Calculated properties

* MgCd$_{3}$STe$_{3}$ (space group R3m): PBEsol+U calculated energy gap 0.47 eV
* Fr$_{2}$CuAgTiS$_{4}$ (space group C222), -2% uniaxial strain along [010]: Hartree-Fock calculated energy gap 8.86 eV
* Mn$_{8}$SeTe$_{7}$ (space group P3m1), on the lattice of Zn8SeTe7: DFT-HSE06 calculated energy gap 1.10 eV
* K$_{2}$NaIBr$_{2}$ (space group Immm): DD-PBE0 calculated energy gap 6.29 eV
* BeCu2GeSe4 (space group I-42m): HISS calculated energy gap 1.32 eV
* NbReMo$_{2}$Se$_{8}$ (space group Pmm2): HSE06+D3(BJ) calculated energy gap 0.00 eV
* 3C-elemental silver, -1.5% biaxial strain in the (111) plane: SCAN+rVV10 calculated energy gap 0.00 eV [expt.: unstrained Ag (Fm-3m): band gap = 0 eV (a metal, no gap)]
* ZnHfN$_{2}$ (space group P3m1), at 10 GPa: B1WC calculated energy gap 3.39 eV
* Ti$_{4}$NbV$_{3}$Si$_{4}$ (space group I-42m): DFT-r2SCAN calculated energy gap 0.00 eV
* Tl3AsSe3 (space group R3m): DFT-HSE06 calculated energy gap 1.43 eV [expt.: band gap = 1.3 eV]
* TaF$_{2}$Cl$_{2}$ (space group P2/c), at 4.5 GPa: DFT-HSE06 calculated energy gap 0.00 eV
* Ta$_{4}$SnC$_{2}$As (space group P-6m2): WC calculated energy gap 0.00 eV
* Ga$_{3}$Al$_{3}$Sb$_{4}$As$_{2}$ (space group P3m1): HSE12 calculated energy gap 1.18 eV
* GaAl4N5 (space group I4/m), +0.5% uniaxial strain along [001]: DFT (LDA) calculated energy gap 3.21 eV
* InAlBSb$_{3}$ (space group Pmn2$_{1}$): HSE03 calculated energy gap 0.55 eV
* CGe$_{6}$Si (space group P3m1): DFT-HSE06 calculated energy gap 0.00 eV
* Ag$_{3}$SbTe$_{4}$ (space group I-42m): BEEF-vdW calculated energy gap 0.00 eV
* TiCuGe (space group P4/nmm), on the lattice of ZrCuGe: optB88-vdW calculated energy gap 0.00 eV
* CsLaSe$_{2}$O$_{8}$ (space group P-3m1), on the lattice of CsLaS2O8: DFT-r2SCAN (remark: doubtful: two programs disagree under PBEsol) calculated energy gap 5.08 eV
* SrGdZn$_{2}$Ga$_{2}$ (space group P-3m1): HISS calculated energy gap 0.00 eV
* TaNbF8 (space group Cmmm): rVV10 (remark: doubtful: it relaxed to a cell whose proportions differ from the given one's by over 8%) calculated energy gap 0.00 eV
* MgZn$_{4}$O$_{5}$ (space group C2/m): r2SCAN+D3(BJ) calculated energy gap 2.09 eV [expt.: Mg0.2Zn0.8O (wurtzite, P63mc): band gap = 3.58 eV (film, 300 K, UV-Vis transmittance and reflectance)]
* LaZnAs (space group P3m1), on the lattice of LaAuAs: DFT-HSE06 calculated energy gap 0.00 eV
* SnPtS$_{2}$Te$_{2}$ (space group P2/m): HSE06+D3(BJ) calculated energy gap 0.19 eV